HSE06 gives BaB$_{5}$O$_{7}$F$_{3}$ (Cmc2$_{1}$, #36) a calculated band gap of 8.48 eV.
r2SCAN gives NiSr (Cmcm, #63) a calculated band gap of 0.00 eV.
r2SCAN gives Ta7Nb5 (Immm) a calculated band gap of 0.00 eV.
r²SCAN+U gives PbNi2F6 (P-31m) a calculated band gap of 4.61 eV.
HSE06 gives InSbTe$_{3}$ (Pnma, #62) a calculated band gap of 0.90 eV.
HSE06 gives PuRbH$_{2}$Cl$_{8}$ (P-1, #2) a calculated band gap of 2.21 eV.
HSE06 predicts that PdMgLiF$_{6}$ (P4$_{2}$nm, #102) has a calculated band gap of 2.42 eV.
HSE06 gives Pt$_{3}$Pd$_{4}$P$_{2}$ (P-1, #2) a calculated band gap of 0.00 eV.
HSE06 gives Mn$_{2}$BrCl$_{4}$ (Fdd2, #43) a calculated band gap of 0.00 eV.
HSE06 gives NaRbSeO$_{4}$ (P6$_{3}$, #173) a calculated band gap of 5.76 eV.
r²SCAN+U gives WTl$_{4}$F$_{6}$ (P4/mnc, #128) a calculated band gap of 0.00 eV.
HSE06 predicts that Heusler SnHfRu$_{2}$ has a calculated band gap of 0.35 eV.
HSE06 predicts that Cs2RbCeCl6 (Fm-3m) has a calculated band gap of 4.52 eV.
HSE06 predicts that Cu(NH3)2CO3 (P21/c) has a calculated band gap of 3.89 eV.
HSE06 predicts that tetragonal YOF (P4/nmm) has a calculated band gap of 6.45 eV. When YOF (R-3m) is measured, the band gap is 7.2 eV (powder).
HSE06 predicts that Mg(SH)I (P63mc) has a calculated band gap of 4.31 eV.
HSE06 predicts that CeTh5N6 (C2/m) has a calculated band gap of 0.00 eV.
r2SCAN predicts that TiNiSi-type PdYbSb has a calculated band gap of 0.00 eV.
HSE06 gives AgScTe2 (P-421m) a calculated band gap of 1.00 eV.
HSE06 predicts that ZnEuIO$_{6}$ (P312, #149) has a calculated band gap of 2.68 eV.
HSE06 predicts that BiAuSr (P6$_{3}$mc, #186) has a calculated band gap of 0.00 eV.
HSE06 predicts that V$_{4}$P$_{7}$O$_{24}$ (P-1, #2) has a calculated band gap of 1.51 eV.
HSE06 predicts that RuSbTe (P2$_{1}$, #4) has a calculated band gap of 1.42 eV. Measurements on RuSbTe (P21/c) find a band gap of 0.5 eV (thermal gap, from data above 500 K, resistivity vs temperature).
HSE06 predicts that PbZrO$_{3}$ (lead(II) zirconate) (Pbam, #55) has a calculated band gap of 3.85 eV.